- MgY3N (Pm-3m): PET-OMAD-S (machine-learned potential) enthalpy of formation -0.8 eV atom⁻¹
- Hf2ZrSnSe4S4 (C2/m): rev-vdW-DF2 (remark: doubtful: it includes the strain energy of another functional's geometry) enthalpy of formation -1.2 eV atom⁻¹
- Cs2Li2Cd2TeSe3 (C2): PBEsol enthalpy of formation -1.0 eV atom⁻¹
- RuPt2Cd (P4/mmm): LAK enthalpy of formation -0.1 eV atom⁻¹
- GaAl₃N₂As₂ (#8): PBEsol enthalpy of formation -0.5 eV atom⁻¹
- BeAgAuGeO₄ (#82): SevenNet-0 (machine-learned potential) enthalpy of formation -1.2 eV atom⁻¹
- TaMoC₂ (#174): PET-MAD-S 1.6 (machine-learned potential) enthalpy of formation -0.1 eV atom⁻¹
- Sn3S4Se2 (C2/m): LDA enthalpy of formation -0.4 eV atom⁻¹
- CsRbCaFI₃ (#44): PET-MAD-S 1.6 (machine-learned potential) enthalpy of formation -2.4 eV atom⁻¹
- Ni2AuCu3 (P4/mmm): r²SCAN enthalpy of formation 0.1 eV atom⁻¹
- LiBaOH (P4/nmm): HSE06 (remark: doubtful: it includes the strain energy of another functional's geometry) enthalpy of formation -1.6 eV atom⁻¹
- HfMo₂C₃ (#164): SevenNet-l3i5 (machine-learned potential) enthalpy of formation -0.3 eV atom⁻¹
- Cs₂AgPBr₆ (#225): HSE06 enthalpy of formation -1.0 eV atom⁻¹
- LaTaC₂ (#166): PBEsol enthalpy of formation -0.2 eV atom⁻¹
- Au₂Ni₂SnSb (#107): r²SCAN enthalpy of formation -0.1 eV atom⁻¹
- Ga₄In₂PSb₅ (#156): LDA enthalpy of formation -0.1 eV atom⁻¹
- CsIBr6 (R-3m): LDA enthalpy of formation -0.8 eV atom⁻¹
- Sr2PbO4 (Cmce): PBEsol enthalpy of formation -2.1 eV atom⁻¹ [experiment: Sr2PbO4 (Pbam): formation enthalpy = -1565 kJ/mol (powder, 298.15 K, isoperibol solution calorimetry in 6M HCl)]
- Mo5Ru (P4/mmm): LDA+SOC (remark: doubtful: it includes the strain energy of another functional's geometry) enthalpy of formation 0.1 eV atom⁻¹
- CrFe₄Ni (#216): PET-OMat-S (machine-learned potential) enthalpy of formation 0.1 eV atom⁻¹
- Ca2MgO3 (P-3m1): HSE06 enthalpy of formation -2.9 eV atom⁻¹
- CuSn₄ (#68): PET-MAD-S 1.6 (machine-learned potential) (remark: doubtful) enthalpy of formation 0.1 eV atom⁻¹
- Sc₂InAlN₄ (#160): r²SCAN enthalpy of formation -1.3 eV atom⁻¹
- HfSnS₃Se (#8): RPA@r2SCAN enthalpy of formation -1.2 eV atom⁻¹